Al2Cu in C2/m, +1% biaxial strain in the (001) plane by EAM (force field) → average volume per atom 13.7 Å³/atom [expt.: unstrained Al2Cu (I4/mcm): volume 14.96 Å³/atom (diffraction)]
ordered Ta$_{0.5}$Nb$_{0.5}$N in Imm2, -1% biaxial strain in the (100) plane by PET-OMAD-S (machine-learned potential) → average volume per atom 10.5 Å³/atom
TaGe in F$\bar{4}$3m by PBEsol → average volume per atom 24.1 Å³/atom
Cd3Hg2Te5 in I-4m2 by MS2 → average volume per atom 34.5 Å³/atom
GeSi$_{2}$ in Imm2, at 2 GPa by GFN1-xTB (tight binding) → average volume per atom 22.2 Å³/atom
ordered Ba$_{0.5}$Sr$_{0.5}$Hf$_{0.5}$Zr$_{0.5}$O$_{3}$ in P2/m, at 4 GPa by r2SCAN → average volume per atom 14.0 Å³/atom
h-MgO in P63/mmc, -1.6% biaxial strain in the (11-20) plane by rigid-ion Morse (force field) → average volume per atom 11.2 Å³/atom [expt.: unstrained MgO (Fm-3m): volume 9.34 Å³/atom (diffraction)]
Cu4SnN4 in P-43m by PBEsol → average volume per atom 11.9 Å³/atom
RhIrO4 in Cmmm, at 8 GPa by PBEsol → average volume per atom 10.1 Å³/atom
lithium hexafluorobismuthate in R$\bar{3}$ by AM05 → average volume per atom 13.1 Å³/atom [expt.: volume 13.55 Å³/atom (diffraction)]
YLuAl2O6 in P-3m1, +0.8% biaxial strain in the (0001) plane by PBE → average volume per atom 11.8 Å³/atom
ZrVS$_{2}$Se$_{2}$ in P$\bar{3}$m1, +1.5% biaxial strain in the (0001) plane by PBE+D3(BJ) → average volume per atom 20.5 Å³/atom
Ga$_{3}$In$_{2}$N$_{2}$As$_{3}$ in Imm2, -1% uniaxial strain along [100] by PET-MAD-S 1.6 (machine-learned potential) → average volume per atom 19.4 Å³/atom
VGaS$_{2}$Se$_{2}$ in Pm by PBE+D3(BJ) → average volume per atom 19.5 Å³/atom
RuRhCo2 in P3m1, -1.5% biaxial strain in the (0001) plane by PET-OMat-S (machine-learned potential) → average volume per atom 12.3 Å³/atom
VMoN2 in P-3m1, +3% biaxial strain in the (0001) plane by PBEsol → average volume per atom 9.5 Å³/atom
TiGeC$_{2}$ in P6$_{3}$mc, +0.8% biaxial strain in the (0001) plane by PET-OMat-S+D3(BJ) (machine-learned potential) → average volume per atom 12.7 Å³/atom
AlCuAg in P3m1 by PBEsol → average volume per atom 14.6 Å³/atom
MoTiS$_{4}$ in P$\bar{6}$m2, at 6 GPa by GFN1-xTB (tight binding) → average volume per atom 16.1 Å³/atom
Li6CdZn in R-3m, -3.6% biaxial strain in the (0001) plane by MACE-MPA-0 (machine-learned potential) → average volume per atom 16.6 Å³/atom
BaSrHfTiO6 in Pmmm, +1% biaxial strain in the (100) plane by PBEsol → average volume per atom 13.3 Å³/atom
Fe$_{3}$Rb$_{4}$CsO$_{6}$ in I$\bar{4}$2d by PBE+U → average volume per atom 21.3 Å³/atom
VHfSSe$_{3}$ in P3m1 by PBE+D3(BJ) → average volume per atom 21.0 Å³/atom
γ-indium(II) selenide, +1% uniaxial strain along [11-20] by PBE+D3 → average volume per atom 30.3 Å³/atom